Computed values

Rb2PbCl6 (space group P-3m1) by HISS+SOC → volume 31.1 Å³ per atom; vs expt.: Rb2PbCl6 (Fm-3m): volume 29.63 Å³/atom (diffraction)
Ta2W2S7Se (space group P3m1, #156) by rev-vdW-DF2 → volume 18.9 Å³ per atom
K2MgZnAs2 (space group P-4m2, #115) by r²SCAN → volume 25.3 Å³ per atom
AlB5P5As (space group Pm, #6) by PET-OMat-S (machine-learned potential) → volume 13.4 Å³ per atom
Ba2CrSbSO5 (space group I4mm, #107) by HSE → volume 14.7 Å³ per atom
V4CrFe (space group P4/mmm, #123) by HSE → volume 12.1 Å³ per atom
Mg2CdO3 (space group P-3m1, #164), at a pressure of 6 GPa by vdW-DF3-opt1 → volume 10.2 Å³ per atom
TiPdAl (space group P-62m, #189) by r²SCAN → volume 15.6 Å³ per atom
Ba2PbF6 (space group Immm, #71), (010) biaxial strain, ε = +1.6% by HSE → volume 19.5 Å³ per atom
CuSc2CrO6 (space group C2/m, #12) by GGA-PBEsol (remark: doubtful) → volume 10.6 Å³ per atom
Mo3Ir (space group Pm-3n), at 5 GPa by HSEsol → volume 14.6 Å³ per atom
3R-niobium disulfide by GFN1-xTB (tight binding) (remark: doubtful: it relaxed to a cell whose proportions differ from the given one's by over 8%) → volume 16.0 Å³ per atom
zinc-blende GaN (space group F-43m), -3% biaxial strain in the (110) plane by r2SCAN+D3(BJ) → volume 10.9 Å³ per atom; vs expt.: unstrained GaN (P63mc): volume 11.52 Å³/atom (diffraction)
Ba2Al3GaTe8 (space group P-42m, #111) by GGA-PBEsol → volume 33.9 Å³ per atom
cadmium diphosphide (space group I4122, #98) by PET-OMAD-S (machine-learned potential) → volume 21.8 Å³ per atom; vs expt.: CdP2 (Pna21): volume 23.07 Å³/atom (diffraction)
Mg2TiAl (space group P4/mmm, #123) by rSCAN → volume 18.2 Å³ per atom
L10 MnNi (space group P4/mmm, #123) by GGA-PBEsol (remark: doubtful: it relaxed to a cell whose proportions differ from the given one's by over 8%) → volume 11.0 Å³ per atom; vs expt.: volume 11.89 Å³/atom (diffraction)
ScNiCuAl (space group F-43m) by HSE → volume 14.3 Å³ per atom
HfZrIn (space group P63/mmc, #194) by HSE → volume 22.0 Å³ per atom
carbon diselenide (space group C2/c, #15) by HSE06+D3(BJ) → volume 28.2 Å³ per atom
cobalt triantimonide (space group Im-3, #204) by r²SCAN → volume 23.2 Å³ per atom; vs expt.: volume 23.69 Å³/atom (diffraction)
FeNi5Ga2 (space group I4/mmm, #139) by GGA-PBEsol → volume 11.2 Å³ per atom
Mg4InSn (space group P4/mmm, #123) by GGA-PBEsol → volume 25.6 Å³ per atom
In2AlSb3 (space group Cm, #8) by PET-OMAD-S (machine-learned potential) → volume 25.4 Å³ per atom
MgZn4SSe4 (space group R3m, #160), at a pressure of 1.5 GPa by r²SCAN → volume 22.2 Å³ per atom
SrSbAs (space group P3m1, #156) by optB88-vdW → volume 30.7 Å³ per atom
NbOClBr2 (space group C2, #5), -2.4% axial strain in the [100] direction by r2SCAN+D3(BJ) → volume 24.8 Å³ per atom
LaSi3 (space group Pmmn, #59) by HSE12s → volume 19.6 Å³ per atom
triclinic CaGe2O5, (100) biaxial strain, ε = -2% by GGA-PBEsol → volume 11.1 Å³ per atom; vs expt.: unstrained CaGe2O5 (P-1): volume 11.35 Å³/atom (diffraction)
ordered AlAs0.75Sb0.25 (space group Pmm2, #25), at a pressure of 3 GPa by GFN1-xTB (tight binding) → volume 21.7 Å³ per atom
Rb2MgI4 (space group I4/mmm, #139) by GGA-PBEsol → volume 42.5 Å³ per atom
Zn6S2Te3Se (space group P1, #1) by r²SCAN → volume 24.3 Å³ per atom